With HSE, we obtain for IrTeBr [R3m] a theoretical Eg (direct) of 2.239 eV and a harmonic average of the effective mass of holes over crystal directions of 0.724 m_e.

With HSE, we obtain for MgCd2Zn2O5 [I-4m2] a theoretical Eg (direct) of 1.928 eV and a median optical excitation energy of 8.567 eV.

Calculations on Ga2STe2 [Imm2] (-1.5% biaxial strain in the (100) plane) with HSE yield a theoretical Eg (direct) of 2.292 eV, a strain energy of 3.418 meV per atom and a mean in-plane normal stress in the tension-positive convention of -1.138 GPa.

Calculations on Ge2SSe [Pmn21] (+1.6% biaxial strain in the (010) plane, other dimensions held) with HSE06@PBE yield a theoretical Eg (direct) of 1.817 eV. Experiment gives unstrained Ge2SSe (alloy, Pnma) a smallest direct gap of 1.38 eV (polarised absorption and photoreflectance).

Calculations on LiSeO2F [P21/m] with GGA-PBEsol yield a theoretical Eg (direct) of 3.172 eV.

Calculations on CdZnSe2 [Pmc21] with HSE yield a theoretical Eg (direct) of 1.846 eV and a harmonic average of the effective mass of holes over crystal directions of 0.352 m_e. Experiment gives CdZnSe2 (alloy, F-43m) a band gap of 2.1 eV (experimental value quoted from Adachi's 2009 compilation).

Calculations on rosiaite-type PbSb2O6 (+0.75% uniaxial strain along [1-100]) with HSE06@PBE yield a theoretical Eg (direct) of 3.450 eV.

With GGA-PBEsol, we obtain for BaAg2ZrTeS2Se [P1] a theoretical Eg (direct) of 1.432 eV.